Computed values

Compound & Symmetry & lab value & Functional & V/N [Å^3/atom] \\
\hline
tetragonal ScRu$_2$Ga & #123 & - & r2SCAN & 15 \\
orthorhombic Cs$_2$MnReN$_4$ & #36 & - & r2SCAN & 21 \\
monoclinic Ca$_2$MgMoO$_6$ & #14 & - & r2SCAN & 11 \\
rhombohedral Li$_2$CaMg$_2$ON$_2$ & #166 & - & r²SCAN+rVV10 & 11 \\
orthorhombic TbIrSi & #62 & volume 17.88 Å³/atom (diffraction) & PBEsol & 18 \\
monoclinic Zr$_{24}$Au$_{10}$C$_{12}$AsP & #11 & - & r2SCAN & 17 \\
cubic Ti$_3$WC$_3$N & #221 & - & r2SCAN & 10 \\
orthorhombic titanium dioxide & #64 & TiO2 (P42/mnm): volume 10.41 Å³/atom (diffraction) & r2SCAN & 12 \\
orthorhombic BiZr$_{31}$O$_{64}$ & #38 & - & r2SCAN & 11 \\
LiSrScN2 & P21/c & - & r2SCAN & 15 \\
hexagonal HfNiAl & #189 & - & r2SCAN & 15 \\
monoclinic SnGe$_2$O$_6$ & #15 & - & r²SCANh & 13 \\
CsSiTe2 & I-42m & - & r2SCAN & 54 \\
rhombohedral CaGeF$_6$ & #148 & - & r2SCAN & 14 \\
rhombohedral LiMg$_7$Ti$_8$O$_{24}$ & #146 & - & r²SCAN+U & 10 \\
orthorhombic YCdTiO$_4$F & #62 & - & r2SCAN & 14 \\
Ca15Ti15Tc2O48 & P1 & - & r2SCAN & 11 \\
orthorhombic MnSbSiO$_8$ & #20 & - & r²SCAN+rVV10 & 15 \\
ScHf4C5 & I4/m & - & r2SCAN & 13 \\
AsTe2 & C2 & - & r²SCAN+D4 & 33 \\
Cd6Te5S & P3m1 & - & r²SCAN+rVV10 & 33 \\
Co7Ga & Fm-3m & - & r2SCAN & 11 \\
monoclinic LiCuSi$_2$B$_{12}$ & #9 & - & r2SCAN & 9 \\
tetragonal tricalcium silicate & #140 & Ca3SiO5 (Cm): volume 13.36 Å³/atom (diffraction) & r2SCAN & 12 \\